We ran AM05 on In3Al2P3As2 (space group Cm) (remark: doubtful: it includes the strain energy of another functional's geometry) and found that its formation energy is -0.30 eV/atom.

We ran r2SCANh on a zinc dopant on an aluminum site (site 3 of 3) in InAlSe2 (space group Cm) (11.1% Zn) and found that its computed widest gap near the Fermi level is 1.189 eV, its computed gap between filled and empty levels is 0.550 eV, its net spin moment of the cell is 1 μB and its largest spin moment on one atom is 0.099 μB.

We ran LDA on In2Ga2P3As (space group Amm2) and found that its hole mass (harmonic mean over directions) is 0.114 m_e.

We ran PBEsol on a cadmium dopant on a zinc site in Th2Zn (space group I4/mcm) (12.5% Cd) and found that its density of states within about 0.4 eV of the Fermi level is 1.127 states/eV per atom.

We ran PBEsol on Na2SnBi5 (space group I4/mmm) (remark: doubtful: the cell and its end members may not have kept one structure) and found that its energy of mixing from NaSn3 and NaBi3 in the Pm-3m structure is 1.383 meV/atom.

When a β-trisilicon tetranitride(0001) slab (4.4 Å film) is calculated with PBE, the mean distance to the nearest neighbour is 1.675 Å, the distance between the film's outermost nuclei is 3.610 Å and the shortest distance between two atoms is 1.616 Å.

When Cs2AgInCl6 (Fm-3m) is measured, the volume is 28.68 Å³/atom (213 K, diffraction). We ran LDA on Cs2AgInCl6 double perovskite (space group Fm-3m) and found that its volume is 26.4 Å³/atom.

We ran bond-order (force field) on Cd2SeTe (space group Pmn21) and found that its volume is 30.6 Å³/atom.